Simulation summary

Cu9ZnGa2 (P4/mmm, tetragonal), neutral H interstitial, 48-atom cell, from the pure elements by r2SCAN+rVV10 -> formation energy E_f 0.54 eV
antiperovskite Ca3SnO, Se-on-O substitution, 1 in 7 by r²SCAN -> lattice constant a 4.903 Å, average bond length at the dopant site (6 nearest neighbors) 2.679 Å, relative change in mean atomic volume 5.407 %
wurtz-stannite Ag2CdSiS4, Bi-on-S substitution (site 1 of 3), 1 in 16 by AM05 (remark: doubtful: the moment doesn't fit the electron count, so bands are partly filled on this k-mesh) -> net spin magnetic moment per cell 0.873 μB, max. atomic spin moment m_s 0.252 μB
BaSrF2 (11-20) (R-3m, rhombohedral), 6.6 Å film by PET-MAD-S 1.6 (machine-learned potential) -> surface energy 0.41 J/m2
Au5Sn (10-10) (R32, rhombohedral), 8.8 Å film by optPBE-vdW (remark: doubtful: it includes the strain energy of another functional's geometry) -> surface energy 0.79 J/m2
YAuCuIn, (110) film, about 10 Å thick, with Ag for the outermost Au by DFT-LDA -> electronic DOS in a window of about ±0.2 eV centered on the Fermi energy 0.648 states/eV per atom
CaPtCuGa2 (P4/nmm) by GGA-PBEsol -> computed E_g 0.00 eV
Au3Cu, thin film exposing the (0001) face, about 12 Å thick ({0001} on the underlying hexagonal axes) by HSE (remark: doubtful) -> electronic DOS in a window of about ±0.2 eV centered on the Fermi energy 0.247 states/eV per atom
Ag2TlAsS4 (0 0 1) (I222, orthorhombic), 12.1 Å film by v2-sregTM -> valence band maximum below the vacuum level 5.35 eV
Cu3Ge (1 0 0) (I4/mmm, tetragonal), 14.7 Å film by r²SCAN (remark: doubtful) -> electronic DOS in a window of about ±0.2 eV centered on the Fermi energy 0.355 states/eV per atom
In4TeS3 (Fmm2, orthorhombic) by r²SCAN (remark: doubtful: the gap is so narrow that the bands may be inverted) -> hole effective mass (harmonic mean over directions) 0.434 m0
KNa2Sb, (110) film, about 8 Å thick, with Li for the outermost Na by HSE -> computed minimum direct band gap 0.883 eV
FeTi2O5 (P-1) by r2SCAN0 -> computed largest energy gap near the Fermi level 2.912 eV, computed gap between the highest occupied and lowest unoccupied levels 2.912 eV, max. atomic spin moment m_s 3.640 μB
In2S3 (R-3c), (11-20) surface, 13.1 Å film by GGA-PBEsol -> surface energy 0.55 J/m2
SrSnF6 (0 0 1) (Fm-3m, cubic), 8.7 Å film by PBEsol+D3(BJ) -> valence band maximum below the vacuum level 9.09 eV
Au4InSi (1 0 0) (P-1, triclinic), 8.9 Å film by HSE (remark: doubtful: the cells may differ in a second way, such as a distortion that only some of them made, so their differences needn't come from the stated change) -> electronic DOS in a window of about ±0.2 eV centered on the Fermi energy 0.299 states/eV per atom
Pt5Se6Te4 (P-3m1, trigonal) by vdW-DF2 -> electronic DOS in a window of about ±0.4 eV centered on the Fermi energy 0.345 states/eV per atom
MnCu3Al4 (P4/mmm), (110) surface, 8.2 Å film by HSE -> WF 4.46 eV
Rh2Pd7 (10-10) (P-31m, trigonal), 12.3 Å film by r²SCAN -> WF 4.69 eV
BaNiSnGe2 (1 0 0) (I4mm, tetragonal), 9.1 Å film by r²SCAN -> mean NN distance 2.635 Å, z_max − z_min of the slab's atomic positions 7.406 Å, minimum atomic pair distance r_min 2.299 Å
RhAsS (0 1 0) (Pmn21, orthorhombic), 9.4 Å film by SOGGA (remark: doubtful: it includes the strain energy of another functional's geometry) -> surface energy 2.01 J/m2
Pd5Ag4 (I4/mmm) by TM -> electronic DOS in a window of about ±0.4 eV centered on the Fermi energy 0.702 states/eV per atom
β-quartz GeO2 (P6222) by GGA-PBEsol -> average volume per atom 16.4 Å3/atom [lab value: GeO2 (P42/mnm): volume 9.26 Å³/atom (diffraction)]
InGa5Se5S (Cm, monoclinic), atomically thin sheet, 2 layers by r2SCAN+D3(BJ)-ATM -> cleaving energy 0.23 J/m2
MgYPd5P2 (P4/mmm, tetragonal), Ni-on-Pd substitution (14-fold site), 1 in 20 by GGA-PBEsol -> electronic DOS in a window of about ±0.4 eV centered on the Fermi energy 0.289 states/eV per atom
SrZn2P2 (I4/mmm, tetragonal), Ag-on-Zn substitution, 1 in 10 by vdW-DF2 -> substitution energy E_sub 0.79 eV
KRb3Ge2I8 (Amm2, orthorhombic) by HSE -> ρ_calc 3.811 g/cm^3, mean NN distance 3.156 Å, lattice constant a 8.304 Å, lattice parameter b 8.303 Å, unit-cell parameter c 18.40 Å, mean bond length at the Rb site for 9-fold coordination 3.997 Å
LaAg3Sb2 (P-3m1, trigonal) by PET-OMat-S (machine-learned potential) -> min. optical phonon freq. at Γ (imag. as negative) 54.15 cm⁻¹
Rb4CuSi2O7 (P-1, triclinic), neutral Rb vacancy (11-fold site), 28-atom cell, from the pure elements by GGA-PBEsol (remark: doubtful) -> formation energy E_f 2.88 eV
ZrNb2Mo2 (Cmcm, orthorhombic) by BEEF-vdW -> electronic DOS in a window of about ±0.2 eV centered on the Fermi energy 1.155 states/eV per atom
Nb2W3Mo6 (1 0 0) (C2/m, monoclinic), 14.2 Å film by r²SCAN -> surface energy 3.20 J/m2
tetragonal SrTiO3, Ir-on-Sr substitution, 1 in 8 by GGA-PBEsol -> net spin magnetic moment per cell 3 μB, max. atomic spin moment m_s 1.925 μB